Computed values

Task: estimate the PBEsol result for CdTiH3F3 (Pmmm) (-2.4% uniaxial strain along [010]).
Answer: net moment 0.05 μB per atom

Q: What does LDA give for Pb2HfSnO6 (P4/mmm)?
A: The volume is 13.5 Å³ per atom.

When unstrained MnSe (Fm-3m) is measured, the density is 5.55 g/cm³ (288 K).
Task: estimate the LDA result for MnSe (manganese monoselenide) (Pmc2_1) (-3% uniaxial strain along [100]).
Answer: lattice constant a 3.829 Å, lattice constant b 6.691 Å, lattice constant c 6.662 Å, density 5.211 g/cm³, mean distance to the nearest neighbour 2.393 Å and shortest distance from Se to its first shell of neighbours 2.393 Å

Measurements on Ge (Fd-3m) find a shear modulus of 54.8 GPa and a Young's modulus of 131.6 GPa (isotropic aggregate from single-crystal elastic data).
Q: What does PBEsol give for simple cubic germanium (remark: doubtful: the k-mesh, or the interpolation on it, may be too coarse)?
A: The shear modulus (Hill average) is 26.30 GPa, the Young's modulus (Hill average) is 71.04 GPa, the elastic constant C11 is 177.9 GPa and the elastic constant C12 is 29.92 GPa.

Task: estimate the PBEsol result for 2H delafossite silver indium oxide.
Answer: density 7.213 g/cm³, mean distance to the nearest neighbour 2.090 Å, lattice constant a 3.286 Å, lattice constant c 12.54 Å and mean distance from the Ag site to its 2 nearest neighbours 2.059 Å

Task: estimate the LDA result for HfZr3O8 (Pmm2) (+1% biaxial strain in the (100) plane).
Answer: calculated smallest direct gap 4.059 eV

Q: What does Stillinger-Weber (force field) give for CdHgZnS3 (P3m1)?
A: The volume is 23.1 Å³ per atom.

Q: What does PBEsol give for Y2CuO4 (I4/mmm)?
A: The density of states within about 0.2 eV of the Fermi level is 0.097 states/eV per atom.

Task: estimate the TPSS result for Zn6SeSTe4 (P3) (remark: doubtful: it includes the strain energy of another functional's geometry).
Answer: energy of formation -0.48 eV per atom

Task: estimate the PET-OMAD-S (machine-learned potential) result for PbGeC2 (P-4m2).
Answer: bulk modulus 132 GPa

Q: What does TPSS give for Pb2LaTaO6 (C2/m) (remark: doubtful: it includes the strain energy of another functional's geometry)?
A: The energy of formation is -2.33 eV per atom.

Task: estimate the SevenNet-0+D3(BJ) (machine-learned potential) result for GeSi5N8 (Pm) (-2.4% biaxial strain in the (010) plane).
Answer: volume 10.4 Å³ per atom

Q: What does PBEsol give for Zr2Nb3C2N3 (Cm)?
A: The shortest distance from C to its first shell of neighbours is 2.155 Å and the longest distance from C to its first shell of neighbours is 2.274 Å.

Experiment gives Ag3In (Pm-3m) a = 4.144 Å (diffraction).
Q: What does PBE give for alpha′-Ag3In (Pm-3m)?
A: The density is 9.576 g/cm³, the mean distance to the nearest neighbour is 2.995 Å, the lattice constant a is 4.236 Å and the mean distance from the Ag site to its 12 nearest neighbours is 2.995 Å.

Experiment gives ZnS (F-43m) a volume of 19.84 Å³/atom (diffraction).
Task: estimate the PBEsol result for cubic zinc monosulfide.
Answer: volume 19.2 Å³ per atom

Experimentally, WMoS4 (alloy, P63/mmc) has a smallest direct gap of 1.92 eV (80 K, reflectance).
Task: estimate the HSEsol result for WMoS4 (P-6m2).
Answer: calculated smallest direct gap 1.969 eV

Q: What does PBEsol give for hcp zinc metal (P6_3/mmc)?
A: The resistivity times mean free path, ρλ (in the basal plane) is 10.58 10⁻¹⁶ Ω m² and the resistivity times mean free path, ρλ (along c) is 7.274 10⁻¹⁶ Ω m².

Task: estimate the PBEsol result for SiGe (Cm) (+1.5% uniaxial strain along [100]).
Answer: lattice constant a 11.10 Å, lattice constant b 3.909 Å, lattice constant c 12.89 Å, density 3.589 g/cm³, mean distance to the nearest neighbour 2.398 Å and shortest distance from Ge to its first shell of neighbours 2.396 Å

Q: What does HSE06@PBE give for anti-Ruddlesden-Popper Ca4Sb2O (I4/mmm) (+1.6% biaxial strain in the (001) plane, other dimensions held)?
A: The calculated band gap is 1.67 eV.

Task: estimate the PBE result for AlN (aluminium nitride) (+1.6% uniaxial strain along [0001]).
Answer: mean electron mass 0.29 electron masses

Q: What does HSE06 give for K2TaSbO6 (Fm-3m)?
A: The calculated smallest direct gap is 4.438 eV.

Q: What does LDA give for AgInAsI (R3m) (-1.5% biaxial strain in the (11-20) plane)?
A: The energy relative to the unstrained cell is 3.233 meV/atom and the mean in-plane stress, positive in tension is -1.154 GPa.

Q: What does LDA give for MgMnS2 (C2/m) (+2.25% shear strain between [001] and [010])?
A: The largest spin moment on one atom is 4.542 μB.

Q: What does PBE give for CoGa2O4 (cobalt gallate) (Fd-3m) (+2% uniaxial strain along [110], other dimensions held)?
A: The mean electron mass is 0.32 electron masses.